DFT (LDA) predicts that the orthorhombic Ca2NiCuSn4 (010) surface [Amm2, orthorhombic] (8.7 Å thin film) (remark: doubtful: it includes the strain energy of another functional's geometry) has a γ_surf of 0.84 J/m^2.
HISS predicts that the orthorhombic CoCuInBi (010) surface [Pmc2_1, orthorhombic] (16.4 Å thin film) has a DOS within ~0.2 eV of E_F of 0.379 states/eV per atom.
HISS gives ZrNb2N [P4/nmm] a calculated band gap of 0.00 eV.
rev-vdW-DF2+SOC gives a (0001)-oriented film of FeCo4 (≈8-Å-thick layer, film plane {111} in the underlying cubic frame, outermost Co exchanged for Pt) a magnetic moment of 1.53 Bohr magnetons per atom.
SevenNet-0 (machine-learned potential) predicts that a neutral vacant nitrogen site (next to 3 Al and 1 In) in trigonal ScInAl2N4 [P3m1, trigonal] (32-atom supercell, elemental reference states) has a ΔE_f of 3.62 eV.
DFT-r2SCAN gives triclinic Ta3NbO6 [P-1, triclinic] a calculated band gap of 0.54 eV.
SevenNet-0 (machine-learned potential) gives tetragonal Mg8Bi [I4/mmm, tetragonal] a V/N of 23.9 A^3/atom.
DFT-r2SCAN predicts that a (001) film of AgFeO2 (about 10 Å thick (on the ordered crystal's own axes), with Cu for the outermost Ag) (remark: doubtful) has an E_vac − E_F of 4.59 eV.
MACE-MPA-0 (machine-learned potential) gives orthorhombic CoNiAs [Pnma, orthorhombic] a heat of formation of -0.21 eV per atom.
OFR2 gives triclinic Mg2HfGa5 [P-1, triclinic] (remark: doubtful) a DOS within ~0.4 eV of E_F of 0.361 states/eV per atom.
r2SCAN+rVV10 gives a neutral Se vacancy in MoSeTe [P63mc] (24-atom cell) a mean outward displacement of first-shell atoms from the defect site of -0.041 Å and a displacement d_max of the most displaced host atom of 0.049 Å.
CAM-B3LYP gives trigonal BaCa2MgSnSiO8 [P3, trigonal] a calculated band gap of 8.29 eV.
DFT-r2SCAN gives a (100)-oriented film of Mg2Ag2In (approximately 8 Å thick, indexed in the unit cell of the ordered structure) an E_vac − E_F of 3.87 eV.
MS-B86bl predicts that tetragonal CaRuRhAs2 [I-4m2, tetragonal] has a DOS within ~0.2 eV of E_F of 0.363 states/eV per atom.
DFT-HSE06 gives a substitutional ruthenium atom (site 2 of 2) in 4H-Ge (1 out of 32) a calculated HOMO-LUMO energy gap ΔE_HL of 0.198 eV.
DFT-HSE06 gives Li2SnF6 [P321] an a-axis length of 8.786 Å, a unit cell dimension c of 4.717 Å, a ρ_calc of 3.895 g/cc, an average nearest-neighbor distance of 1.960 Å and an average bond length from Sn to its 6 closest atoms of 1.970 Å.
r2SCAN+SOC predicts that the (100) surface of GaAl2As3 [Pmn21] (8.0 Å film) has a calculated lowest direct band-gap energy E_dir of 1.628 eV.
HISS gives the monoclinic RbZnInAs2 (100) surface [C2/m, monoclinic] (13.5 Å thin film) an electron affinity (EA) of 3.04 eV.
EV93 gives trirutile NiTa2O6 a largest local magnetic moment (spin contribution) of 1.606 μB. In the lab, it shows an ordered moment of 1.6 μB (for Ni, 1.5 K, neutron powder diffraction).
DFT-PBEsol gives a neutral vacant cobalt site in trigonal CoAl3 [P-3m1, trigonal] (supercell of 36 atoms, under aluminum-rich conditions) a ΔE_f of 0.58 eV.
HSE03 predicts that orthorhombic NbTi5Si6 [Immm, orthorhombic] has a DOS within ~0.4 eV of E_F of 0.452 states/eV per atom.
DFT-PBEsol gives the hexagonal LaPdHg (10-10) surface [P-62m, hexagonal] (6.7 Å thin film) an E_vac − E_F of 3.05 eV.
SevenNet-l3i5 (machine-learned potential) gives the (001) surface of MoCo2 [Cmcm] (10.2 Å film) a γ_surf of 2.68 J/m^2.
PBEsol+D3(BJ) gives a sheet of InGaSSe2 [R3m] (2 layers) (remark: doubtful) an E_vac − E_F of 4.22 eV.
DFT-PBEsol gives the (11-20) surface of Hf4BiAsP2 [P-6m2] (3.7 Å film) a DOS within ~0.2 eV of E_F of 0.538 states/eV per atom.
r2SCAN+SOC predicts that a neutral vacant platinum site in orthorhombic PtAu4Ag [Cmmm, orthorhombic] (36-atom supercell, elemental reference states) (remark: doubtful: it includes the strain energy of another functional's geometry) has a ΔE_f of 0.54 eV.
r2SCAN+rVV10 gives a zirconium-for-magnesium substitution (4-fold site) in orthorhombic Mg2SiO4 [Cmc2_1, orthorhombic] (1 out of 12) a net magnetic moment of the simulation cell (spin only) of 2 μB and a largest local magnetic moment (spin contribution) of 0.918 μB.
DFT-r2SCAN predicts that a neutral aluminum-on-nickel antisite (site 1 of 2) in tetragonal Co2PtNi2Al5 [P4mm, tetragonal] (calculated in a cell of 40 atoms) has a mean outward displacement of first-shell atoms from the defect site of 0.116 Å and a displacement d_max of the most displaced host atom of 0.346 Å.
DFT-PBEsol predicts that the trigonal PdAs2O6 (11-20) surface [P-31m, trigonal] (9.8 Å thin film) has an IP of 6.58 eV.
MS-PBEl gives a scandium-for-strontium substitution in cubic SrCa3O4 [Pm-3m, cubic] (1 out of 4) (remark: doubtful: the moment doesn't fit the electron count, so bands are partly filled on this k-mesh) a net magnetic moment of the simulation cell (spin only) of 0.777 μB and a largest local magnetic moment (spin contribution) of 0.126 μB.
vdW-DF-cx predicts that an arsenic-for-germanium substitution in trigonal Ca3PdAl3Ge2 [P31m, trigonal] (1 out of 6) (remark: doubtful: it includes the strain energy of another functional's geometry) has a ΔE_sub of -0.93 eV.
DFT-PBEsol gives tetragonal Ti2Al3 [P4/m, tetragonal] (remark: without LO-TO splitting) a maximum zone-center phonon frequency (no LO-TO splitting) of 345 cm^-1.